Q: What does r2SCAN+rVV10 give for the (010) 180° DW in polar Pca21-phase Hf0.375Zr0.625O2 (tetragonal pattern carried through the wall, polar layers unshifted, one random solid-solution snapshot, N = 216 sites)?
A: The monodomain lattice parameter a is 5.255 Å, the lattice constant b (of a single domain) is 5.046 Å and the unit-cell parameter c in the single-domain state is 5.068 Å.

Q: What does DFT-PBEsol give for indium-doped wurtzite GaN (16.7% of cation sites) (film orientation (0001), -3% biaxial strain, Ga40In8N48 simulation cell, one quasi-random structure) (remark: not checked against measurements)?
A: The cell parameter a is 3.144 Å and the cell length c is 5.359 Å.

Q: What does DFT (LDA) give for a rutile-type TiO2–GeO2 superlattice with (100) interfaces (2 and 1 cation planes in turn, stress-free, space group Pnnm, the ideal rutile cell's axes) (remark: not checked against measurements)?
A: The lattice parameter along the a axis is 4.511 Å, the unit cell parameter b is 4.508 Å, the unit-cell dimension c is 2.894 Å and the V/Z is 29.42 Å^3.

Q: What does r2SCAN+rVV10 give for NaCl-type AlN with In substituting 33.3% of the cations (fully relaxed, single Al32In16N48 SQS) (remark: not checked against measurements)?
A: The cell parameter a is 4.282 Å.

Task: estimate the DFT-PBEsol result for wurtzite Zn0.67Mg0.33O with Ga on 12.5% of the cation sites and compensating vacancies on 6.25% of the cation sites (stress-free, one quasi-random Zn23Mg16Ga6O48 cell) (remark: not checked against measurements).
Answer: cell parameter a 3.255 Å and cell length c 5.107 Å

Q: What does DFT-PBEsol give for cubic zinc-blende GaN with 25% of the cations substituted by Ca and 25% by Zr (fully relaxed, single Ga24Ca12Zr12N48 SQS) (remark: not checked against measurements)?
A: The cell parameter a is 4.796 Å.

Q: What does DFT (LDA) give for layered hexagonal AlN co-doped with 8.33 cat% Ca and 8.33 cat% Si, held flat (in-plane cell vectors of the wurtzite phase's (0001) plane scaled by -2% biaxial strain, one special quasi-random Al40Ca4Si4N48 cell) (remark: not checked against measurements)?
A: The cell parameter a is 3.061 Å and the cell length c is 4.561 Å.

Q: What does DFT-PBEsol give for polar o-ZrO2 with 3.12% of the cations replaced by Ca and 1.56% of the O sites left vacant as compensation (film orientation (111), +3% biaxial strain, Zr31CaO63 simulation cell, one quasi-random structure) (remark: not checked against measurements)?
A: The cell parameter a is 5.317 Å, the b-axis lattice parameter is 5.119 Å and the cell length c is 5.131 Å.

Task: estimate the DFT (r2SCAN) result for layered hexagonal phase of Al0.67Sc0.33N with a gadolinium cation fraction of 4.17%, constrained to stay flat (fully relaxed, single Al30Sc16Gd2N48 SQS) (remark: not checked against measurements).
Answer: cell parameter a 3.462 Å and cell length c 4.354 Å

Task: estimate the r2SCAN+rVV10 result for polar orthorhombic (Pca21) ZrO2 with Ti on 6.25% of the cation sites ((001) film at -2% biaxial strain, one quasi-random Zr30Ti2O64 cell) (remark: not checked against measurements).
Answer: cell parameter a 5.159 Å, b-axis lattice parameter 4.940 Å and cell length c 5.132 Å

Q: What does DFT-PBEsol give for CaTiO3 (perovskite, 8 f.u. cell, 5 Sn in place of Ti) (SQS, no configurational averaging, zero stress, space group: P1, pseudocubic axes: a ≤ b ≤ c) (remark: not checked against measurements)?
A: The lattice parameter along the a axis is 3.891 Å, the unit cell parameter b is 3.901 Å, the unit-cell dimension c is 3.908 Å, the V/Z is 59.30 Å^3, the average inter-octahedral bond angle at the shared anions is 148.1 deg and the largest departure of a unit-cell angle from 90° is 1.7 deg.

As measured, Pd (Fm-3m) has a = 3.891 Å.
Q: What does RPBE give for Pd (Fm-3m)?
A: The unit-cell edge length a is 3.979 Å.

Q: What does DFT (LDA) give for Pca2_1 Hf0.5Zr0.5O2:(Al,Y) with 6.25% Al and 6.25% Y on the cation sublattice and 3.12% charge-compensating V_O on the O sublattice (fully relaxed, single Hf14Zr14Al2Y2O62 SQS) (remark: not checked against measurements)?
A: The cell parameter a is 5.175 Å, the b-axis lattice parameter is 5.006 Å and the cell length c is 5.014 Å.

Q: What does r2SCAN+rVV10 give for polar o-Hf0.5Zr0.5O2 with 6.25% of the cations replaced by Ba and 3.12% of the O sites left vacant as compensation (film orientation (111), -2% biaxial strain, Hf15Zr15Ba2O62 simulation cell, one quasi-random structure) (remark: not checked against measurements)?
A: The cell parameter a is 5.257 Å, the b-axis lattice parameter is 4.997 Å and the cell length c is 5.084 Å.

Task: estimate the DFT (r2SCAN) result for calcium- and silicon-codoped wurtzite AlN, with 16.7% and 16.7% of cation sites occupied, respectively (film orientation (0001), 0% biaxial strain, Al32Ca8Si8N48 simulation cell, one quasi-random structure) (remark: not checked against measurements).
Answer: cell parameter a 3.185 Å and cell length c 5.086 Å

Task: estimate the DFT (LDA) result for B1 MgO with 8 substitutional Be on the Mg sublattice per 16-formula-unit supercell (lowest-energy configuration found, zero stress, space group P1, pseudocubic axes with a ≤ b ≤ c) (remark: not checked against measurements; the rock-salt cell is probably only metastable; the rock-salt cell is far from its ideal form).
Answer: lattice parameter along the a axis 3.888 Å, unit cell parameter b 4.259 Å, unit-cell dimension c 4.306 Å, V/Z 17.81 Å^3 and largest departure of a unit-cell angle from 90° 1.5 deg

Task: estimate the r2SCAN+rVV10 result for a SrTiO3/BaTiO3 superlattice (perovskite structure, (110) orientation) (3 and 1 cation planes in turn, stress-free, space group Pm, pseudocubic axes a ≤ b) (remark: not checked against measurements).
Answer: lattice parameter along the a axis 3.928 Å, unit cell parameter b 3.928 Å, unit-cell dimension c 3.917 Å, V/Z 60.42 Å^3, average inter-octahedral bond angle at the shared anions 175.3 deg and largest departure of a unit-cell angle from 90° 0.1 deg

In experiments on CaIn (Pm-3m), a = 3.856 Å (CsCl type).
Q: What does DFT-PBEsol give for CaIn (Pm-3m) (remark: the lattice has imaginary phonons at 295 K in one or more functionals)?
A: The unit-cell edge length a is 3.795 Å.

Task: estimate the DFT (LDA) result for r-TiO2 (rutile phase) (epitaxial (001) film fully strained on a WO2 substrate, I-4 phase, parent rutile axes a ≤ b) (remark: not checked against measurements).
Answer: lattice parameter along the a axis 4.860 Å, unit cell parameter b 4.860 Å, unit-cell dimension c 2.841 Å and V/Z 33.54 Å^3

Task: estimate the DFT (LDA) result for lithium- and scandium-codoped wurtzite ZnO, with 16.7% and 16.7% of cation sites occupied, respectively (fully relaxed, single Zn32Li8Sc8O48 SQS) (remark: not checked against measurements).
Answer: cell parameter a 3.258 Å and cell length c 4.909 Å

Experimentally, ScNi (Pm-3m) has a = 3.171 Å (CsCl type).
Task: estimate the RPBE result for ScNi (Pm-3m).
Answer: unit-cell edge length a 3.203 Å

Task: estimate the DFT (LDA) result for anatase TiO2 with 1 Ga for Ti and 1 interstitial Li in 16 formula units (lowest arrangement found, stress-free, space group C2, the ideal anatase cell's axes a ≤ b) (remark: not checked against measurements).
Answer: lattice parameter along the a axis 3.755 Å, unit cell parameter b 3.755 Å, unit-cell dimension c 9.448 Å and V/Z 33.30 Å^3

Q: What does DFT (LDA) give for wurtzite AlN with Y on 8.33% of the cation sites ((0001) film at +3% biaxial strain, one quasi-random Al44Y4N48 cell) (remark: not checked against measurements)?
A: The cell parameter a is 3.244 Å and the cell length c is 4.861 Å.

Task: estimate the DFT (LDA) result for TiO2 in the rutile structure with Ti partially replaced by Al and Ta (1 and 1, respectively, in 8 formula units) (most stable arrangement found, (110)-oriented film, +2% in-plane biaxial strain, P1 symmetry, axes of the ideal rutile cell, a ≤ b) (remark: not checked against measurements; for one orientation of the dopants).
Answer: lattice parameter along the a axis 4.576 Å, unit cell parameter b 4.578 Å, unit-cell dimension c 2.987 Å, V/Z 31.27 Å^3 and largest departure of a unit-cell angle from 90° 2.0 deg